Benchmark for K2B4O5(OH)4 (Pbcn)

Volume. Calculations give 10.75 Å³/atom with r²SCAN. In the lab it is 10.72 Å³/atom (296 K, diffraction).